Simulation summary

With DFT-r2SCAN, we obtain for a substitutional Sb impurity at the Te site (SbTe) (site 1 of 5) in Cd2Hg2ZnTe5 in R3m (20% Sb-doped) a lattice parameter along the a axis of 4.545 Å, a c of 56.53 Å, an average distance from the dopant site to its 4 nearest neighbors of 2.710 Å and a relative change in volume per atom of -0.874 %.
With DFT-PBEsol, we obtain for a sheet of SnGeH (with Br for the outermost H) a work function Φ of 5.67 eV.
With DFT-PBEsol, we obtain for a neutral H interstitial (H_i) in InGa2SbAs2 in P3m1 (24 atoms per supercell) a maximum displacement of a host atom from its unrelaxed position of 0.476 Å.
With DFT-PBE, we obtain for Sb substituting for Se in BaNiSe2 in R-3m (1 in 16) (remark: doubtful: the moment doesn't fit the electron count, so bands are partly filled on this k-mesh) a theoretical highest occupied to lowest unoccupied eigenvalue gap of 0.000 eV.
With DFT-PBEsol, we obtain for S substituting for N (next to 3 Hf and 3 Zr) in HfZr2CN2 in P3m1 (25% S) a near-Fermi-level density of states (DOS, window half-width ≈ 0.4 eV) of 0.340 states/eV per atom.
With DFT-PBEsol, we obtain for the RuIr (11-20) surface in P-6m2 (thickness t = 6.8 Å) a work function Φ of 4.77 eV.
With PBE0@PBE, we obtain for a two-dimensional (2D) nanosheet of Mg2SnBr6 a valence band maximum below the vacuum level of 7.31 eV.
With DFT-PBEsol, we obtain for the rutile-type ZrO2 (001) surface (thickness t = 8.1 Å) a theoretical direct gap Eg,dir of 3.079 eV. Experiment gives bulk ZrO2 (monoclinic, P21/c) a smallest direct gap of 5.3 eV (electron energy loss spectroscopy).
With HSE06@PBE, we obtain for the (010) surface of MgZnO2 in Cm (4.9 Å film) a theoretical band gap Eg of 3.87 eV. Experimentally, Mg0.5Zn0.5O (alloy) has a band gap of 4.5 eV (film, metastable solid solution).
With PW91, we obtain for the ordered Pb2Si0.5Ge0.5 (101) surface in P4/mmm (thickness t = 4.1 Å) (remark: doubtful) a work function Φ of 3.86 eV.
Calculations on CaZrCo4Si4 in C2/m with DFT-PBEsol yield a near-Fermi-level density of states (DOS, window half-width ≈ 0.4 eV) of 0.566 states/eV per atom.
Calculations on the AlCu (110) surface in P4/mmm (thickness t = 3.9 Å) with DFT-PBE yield a work function Φ of 4.32 eV.
With DFT-PBEsol, we obtain for the (110) surface of Pd2LiBi in P4/mmm (7.2 Å film) a near-Fermi-level density of states (DOS, window half-width ≈ 0.2 eV) of 0.546 states/eV per atom.
Calculations on the ordered InAs0.4Sb0.6 (11-20) surface in R3m (thickness t = 6.7 Å) with DFT-HSE06 yield a valence band maximum below the vacuum level of 5.10 eV.
With DFT-PBEsol, we obtain for Rh2CoNiTi2Al2 in Cmmm a near-Fermi-level density of states (DOS, window half-width ≈ 0.4 eV) of 0.794 states/eV per atom and a mixing enthalpy with respect to P4/mmm Rh2CoNiAl4 and P4/mmm Rh2CoNiTi4 of -25.25 meV atom⁻¹.
Calculations on a neutral Ti-site vacancy (VTi) (next to 8 Al, 2 Ta and 2 Ti) in TiTaAl2 in C2/m (36 atoms per supercell) with r²SCAN+SOC yield a near-Fermi-level density of states (DOS, window half-width ≈ 0.4 eV) of 0.589 states/eV per atom.
Calculations on hexagonal ZnTe in P63mc with DFT-PBE yield an enthalpy of formation of -0.46 eV per atom. Measurements on ZnTe (F-43m) find a formation enthalpy of -28.1 kcal/mol, or -0.609 eV/atom (298 K).
Calculations on the ordered Si0.5Ge0.5O2 (010) surface in Cmmm (thickness t = 9.3 Å) with DFT-PBE yield an avg. NN distance rNN of 1.820 Å, a film thickness measured between the outermost atomic centers of 8.526 Å and a minimum distance between any two atoms of 1.721 Å.
With DFT-PBE, we obtain for the (001) surface of FeCo4 in Immm (18.9 Å film) a near-Fermi-level density of states (DOS, window half-width ≈ 0.2 eV) of 1.036 states/eV per atom, an electron spin polarization in an energy window around EF of -68.91 % and a maximum local spin moment of 2.615 μ_B.
With GLLB-SC, we obtain for PbCdBr4 in P2/m a theoretical direct gap Eg,dir of 4.576 eV.
Calculations on the β-NiH (001) surface (thickness t = 9.3 Å) with DFT-PBE (remark: doubtful) yield a near-Fermi-level density of states (DOS, window half-width ≈ 0.2 eV) of 0.540 states/eV per atom.
Calculations on the (11-20) surface of wurtzite AlP in P63mc (17.4 Å film) with HSE06@PBE yield a theoretical direct gap Eg,dir of 2.561 eV. When bulk AlP (F-43m) is measured, the smallest direct gap is 3.62 eV.
Calculations on a substitutional Sb impurity at the W site (SbW) in ordered W0.5Mo0.5S2 in P-6m2 (substitution level 1/4) with r²SCAN+rVV10 (remark: doubtful: it includes the strain energy of another functional's geometry) yield an energy of substitution of 5.69 eV.
With DFT-r2SCAN, we obtain for the PdNiGeSi (001) surface in P21 (thickness t = 5.6 Å) an avg. NN distance rNN of 2.356 Å, a film thickness measured between the outermost atomic centers of 4.102 Å and a minimum distance between any two atoms of 2.327 Å.